Crystal & Space group & System & experiment & Functional & Remark & Mean atomic volume [Å^3/atom] \\
\hline
ordered Sn₀.₁₂₅Ge₀.₁₂₅Si₀.₇₅ & Pm, #6 & - & - & LDA & - & 21.2 \\
orthorhombic tridymite (silicon dioxide) & C222₁, #20 & uniaxial strain ε = -2% along [001] & unstrained SiO2 (C2221): volume 15.08 Å³/atom (diffraction) & PBEsol & - & 15.0 \\
Ca2FeO2F2 & I4/mmm & - & - & PET-OMat-S (machine-learned potential) & - & 13.4 \\
HfPt₂Cu & I4/mmm, #139 & - & - & vdW-DF3-opt2 & - & 15.4 \\
Ga₂Al₂PSb₃ & Fmm2, #42 & - & - & PET-OMat-S (machine-learned potential) & - & 27.5 \\
Pt₂AuIn & P4/mmm, #123 & - & - & MACE-MPA-0 (machine-learned potential) & - & 17.2 \\
Al₂RuPd & Fm3̄m, #225 & - & - & MS2 & - & 13.5 \\
WMoRuCu & Pmm2, #25 & - & - & MACE-MPA-0 (machine-learned potential) & - & 14.5 \\
LaNi₂P₂ & I4/mmm, #139 & - & volume 15.47 Å³/atom (diffraction) & r2SCAN+SOC & - & 15.4 \\
MgPb₂Sn₂S₅ & Imm2, #44 & - & - & PBEsol & - & 23.4 \\
MoSSe & Pnma, #62 & - & - & PET-OMAD-S (machine-learned potential) & - & 16.9 \\
CaYCuS₃ & C2/m, #12 & - & - & HSE06 & - & 21.0 \\
rocksalt gallium(III) nitride & - & under biaxial strain of +4.5% in the (110) plane & unstrained GaN (P63mc): volume 11.52 Å³/atom (diffraction) & HISS & - & 9.8 \\
KRb₃Cl₄F₄ & Amm2, #38 & - & - & PET-MAD-S 1.6 (machine-learned potential) & - & 24.0 \\
Rb2SnH6 & P-3m1 & - & - & r2SCAN+SOC & - & 16.0 \\
TiFe₂Cr & P4/mmm, #123 & - & - & MS0 & doubtful & 12.2 \\
BaYPd₂Ga₂ & P3̄m1, #164 & - & - & r²SCAN & - & 23.5 \\
InGa₆P₇ & R3m, #160 & under biaxial strain of +2% in the (0001) plane & - & r2SCAN+rVV10 & - & 21.5 \\
SrIrIn₂ & Cmcm, #63 & - & - & HSE06 & - & 24.3 \\
Sc2InN3 & I4/mmm & +2.25% biaxial strain in the (001) plane & - & PBEsol & - & 12.0 \\
In₂Ga₆Se₇S & P3m1, #156 & - & - & HSE06+D3(BJ) & - & 24.4 \\
In2GaAlSb4 & R3m & - & - & r2SCAN+SOC & - & 32.1 \\
ScInNb2O8 & P2 & - & - & PBEsol & - & 11.8 \\
Ba3GaN3 & P63/m & - & - & PET-OMat-S+D3(BJ) (machine-learned potential) & - & 22.8 \\
Ta3NbPd4 & I4/mmm & - & - & SevenNet-0 (machine-learned potential) & - & 16.6 \\
H₂InI₃Br₂ & P1, #1 & - & - & HSE06+D3(BJ) & - & 32.2 \\
Cs₃K₂AuSb₂ & R3̄m, #166 & under biaxial strain of +1.2% in the (0001) plane & - & optB88-vdW & - & 42.6 \\
BaInAlTe₄ & P4/nbm, #125 & - & - & r²SCAN & - & 38.2 \\
Ru2Ni & P-3m1 & +0.8% biaxial strain in the (0001) plane & - & PBEsol & - & 12.7 \\
TaIr₅ & Cmmm, #65 & - & - & SevenNet-0 (machine-learned potential) & - & 15.0 \\
Ca4Cd4Si3Ge & I4mm & - & - & PBEsol & - & 22.6 \\
PbGeSTe & Cm & - & - & HSE06 & - & 27.8 \\